MACE-MPA-0 (machine-learned potential) predicts that zirconium monosilicide in No. 65 has a volume of 18.2 Å³ per atom. When ZrSi (Cmcm) is measured, the volume is 17.49 Å³/atom (diffraction). MACE-MPA-0 (machine-learned potential) predicts that cubic strontium titanium oxide in No. 221 (at p = 4.5 GPa) has a volume of 12.0 Å³ per atom. Experiment gives SrTiO3 (Pm-3m) at ambient pressure a volume of 11.91 Å³/atom (diffraction). rev-vdW-DF2 predicts that Hf2ZrSSe5 in No. 156 (remark: doubtful: the gap is so narrow that the bands may be inverted) has an electron effective mass of 0.50 electron masses. DFT (PBEsol) gives a sheet of In3GaSe4 (+1% biaxial strain in its plane) (remark: doubtful) an ionization energy of 5.86 eV. DFT (PBE) gives ordered Ge0.875Sn0.125 in No. 156 (under biaxial strain of -1.5% in the (0001) plane) a volume of 24.8 Å³ per atom. DFT (PBE) predicts that ordered Hg0.5Zn0.5Se0.5Te0.5 in No. 160 has a lattice constant a of 4.401 Å, a lattice constant c of 21.44 Å, a density of 6.546 g/cm³, a mean distance to the nearest neighbour of 2.586 Å, a shortest distance from Te to its first shell of neighbours of 2.686 Å and a longest distance from Te to its first shell of neighbours of 2.844 Å. DFT (PBE) gives MgS in P63mc (-1.5% uniaxial strain along [1-100]) an electron effective mass of 0.26 electron masses. MACE-MPA-0 (machine-learned potential) predicts that ordered Cd0.8Zn0.2O in No. 139 has an elastic constant C44 of 45.16 GPa, a Poisson's ratio (Hill average) of 0.342, a longitudinal speed of sound in a polycrystal of 4.937 km/s, a transverse speed of sound in a polycrystal of 2.419 km/s and an elastic Debye temperature of 344.0 K. PET-OMAD-S (machine-learned potential) gives ordered ZnSe0.5Te0.5 in No. 166 a shear modulus (Hill average) of 26.51 GPa, a Young's modulus (Hill average) of 69.86 GPa, an elastic constant C11 of 95.75 GPa, an elastic constant C12 of 41.98 GPa, an elastic constant C13 of 51.83 GPa and an elastic constant C33 of 92.77 GPa. BLYP gives ordered NaBr0.75Cl0.25 in No. 221 (at p = 1.5 GPa) a calculated band gap of 4.52 eV. r²SCAN+D3(BJ) predicts that K2SrH2Br2 in No. 123 (in the unit cell of K2CaH2Br2) has a calculated band gap of 3.28 eV. DFT (PBEsol) predicts that tetrataenite (NiFe) has a lowest optical phonon at the zone centre (negative if imaginary) of 212.5 cm⁻¹. TPSS gives TaW4 in No. 12 a density of states within about 0.2 eV of the Fermi level of 0.372 states/eV per atom. MS2 gives Nb2Cd3Sb4 in No. 215 a density of states within about 0.2 eV of the Fermi level of 0.765 states/eV per atom. r2SCAN meta-GGA gives InN in P-6m2 (at 3 GPa) a density of states within about 0.2 eV of the Fermi level of 0.070 states/eV per atom and an enthalpy relative to the wurtzite structure of 530.4 meV/atom. PET-MAD-S 1.6 (machine-learned potential) gives YSc2InN4 in P4mm (-0.75% biaxial strain in the (001) plane) (remark: without LO-TO splitting) a highest zone-center phonon of 599 cm⁻¹. rev-vdW-DF2 gives orthorhombic silicon(IV) selenide a calculated smallest direct gap of 1.710 eV. DFT (PBEsol) gives cobalt monosulfide in No. 194 (at p = 2 GPa) a density of states within about 0.2 eV of the Fermi level of 0.777 states/eV per atom and a mean Fermi velocity of 3.066 10⁵ m/s. DFT (PBEsol) predicts that alpha-elemental gallium (-0.8% [010] uniaxial strain) has a volume of 19.3 Å³ per atom. Measurements on unstrained Ga (Cmce) find a volume of 19.47 Å³/atom (diffraction). DFT (PBEsol) gives PtPd2NiSi2 in No. 156 a density of 10.25 g/cm³, a mean distance to the nearest neighbour of 2.390 Å, a lattice constant a of 3.928 Å, a lattice constant c of 6.337 Å and a mean distance from the Pt site to its 11 nearest neighbours of 2.738 Å. WC gives ScGe2SbTe5 in No. 156 a calculated smallest direct gap of 0.432 eV. PET-MAD-S 1.6 (machine-learned potential) predicts that Y2HfGeO7 in No. 8 (at p = 10 GPa) has a volume of 11.6 Å³ per atom. MACE-MPA-0 (machine-learned potential) predicts that CuZn4O5 in No. 160 has a lowest optical phonon at the zone centre (negative if imaginary) of 46.13 cm⁻¹. r2SCAN meta-GGA predicts that SnCdSeTe in No. 160 (in the unit cell of SnGeSeTe) has a calculated band gap of 0.00 eV.